First-principles data

Crystal & Space group & Case & Functional & Remark & Result \\
\hline
scheelite-type silver perrhenate & - & - & DFT-HSE06 & - & calculated band gap 3.61 eV \\
BeF$_2$ (beryllium fluoride) & #166 & (0001)-oriented surface & r2SCAN+rVV10 & - & ionization energy 10.47 eV \\
SrLaMgHfO5F & P21 & - & a hybrid's calculation of manganese's light (HSE06 ΔSCF on r2SCAN+U's structure, scaled to measurement) & - & energy of Mn²⁺'s emission 1.52 eV \\
GeWO$_4$ & #12 & - & r2SCAN+rVV10 & with spin-orbit coupling & energy above competing phases 42 meV/atom \\
Nb$_4$Hf$_2$Ge$_6$Sb$_5$Te & #99 & - & DFT-r2SCAN & - & shear modulus 78 GPa; Young's modulus 190 GPa \\
AuPd$_3$S$_4$ & #10 & - & DFT-r2SCAN & - & density 6.82 g/cm³; energy above competing phases 29 meV/atom; cohesive energy 3.80 eV/atom; states at Fermi level 0.31 per eV per atom \\
ZnRh$_2$Te & #166 & - & DFT-r2SCAN & - & shear modulus 39 GPa; Young's modulus 107 GPa \\
Bi2Te3 & P-31c & - & optB86b-vdW & - & exfoliation energy 17.1 meV/Å² \\
Hg$_3$Cu$_6$As$_4$S$_{12}$ & #146 & (01$\bar{1}$2)-oriented surface & DFT-r2SCAN & may be polar & surface energy 0.32 J/m2 \\
Ta$_3$AuBi$_{12}$O$_{28}$ & #1 & (011)-oriented surface & DFT-r2SCAN & - & surface energy 0.52 J/m2 \\
ZnMn$_3$C & #221 & - & DFT-r2SCAN & - & shear modulus 92 GPa; Young's modulus 221 GPa \\
La$_2$SiO$_4$Te & #57 & - & DFT-r2SCAN & - & net magnetic moment 0.00 μB/atom \\
Ga$_3$NaGe & #123 & - & DFT-r2SCAN & - & net magnetic moment 0.00 μB/atom \\
GaZnSbTe & #31 & - & r2SCAN+rVV10 & - & net magnetic moment 0.00 μB/atom \\
CaNaSb & #129 & - & r2SCAN+rVV10 & - & calculated band gap 1.31 eV \\
PtRb$_2$S & #63 & - & DFT-HSE06 & - & net magnetic moment 0.00 μB/atom \\
Al$_6$HfTcSi$_{16}$O$_{48}$ & #1 & - & r2SCAN+rVV10 & the magnetic order is undecided & largest atomic moment 1.56 μB; magnetisation 0.04 T; lead of parallel spins over the best other order 0.0 meV per magnetic atom \\
Mg$_3$YSrLiN$_4$ & #11 & - & DFT-r2SCAN & - & shear modulus 86 GPa; Young's modulus 206 GPa \\
CoCaSi$_2$O$_6$ & #15 & - & r2SCAN+U & - & bulk modulus 119 GPa \\
PdCo$_8$Ca$_{11}$Ge$_{12}$O$_{48}$ & #5 & - & r2SCAN+U & - & net magnetic moment 0.00 μB/atom \\
Zr3Ir2C2 & R-3m & - & DFT-r2SCAN & - & volume 15.0 Å³/atom \\
Cd2TeI2 & I-4m2 & - & DFT-HSE06 & - & calculated band gap 2.44 eV \\
Zr$_3$Si$_2$ & #127 & - & DFT-r2SCAN & - & bulk modulus 138 GPa \\
V$_2$Ba$_2$Te$_2$O$_{11}$ & #11 & (010)-oriented surface & DFT-r2SCAN & perhaps lowered by a distortion & surface energy 0.48 J/m2 \\
GeS2 & P3221 & (10-11) surface & r2SCAN+rVV10 & - & surface energy 0.34 J/m2 \\
Be$_2$ZnMgSe$_4$ & #82 & - & HSE06 with spin-orbit coupling where it matters, averaged at 300 K, over all directions & - & mean hole mass in HSE06 0.74 mₑ \\
CaCsAs & #129 & - & DFT-r2SCAN & - & volume 37.1 Å³/atom \\
Mo$_4$MnZnO$_8$ & #216 & - & r2SCAN+U & - & density 6.10 g/cm³; energy above competing phases 2 meV/atom \\
Ca16La7BeSb8O48 & P1 & - & r2SCANh & - & volume 13.8 Å³/atom \\
ZrTl2 & P4/mmm & (101) surface & DFT-r2SCAN & - & surface energy 0.87 J/m2 \\
Zn$_7$MgLi$_{24}$P$_4$ & #156 & - & DFT-r2SCAN & - & calculated band gap 0.00 eV \\
GaZnPt & #62 & - & r2SCAN+rVV10 & - & net magnetic moment 0.00 μB/atom \\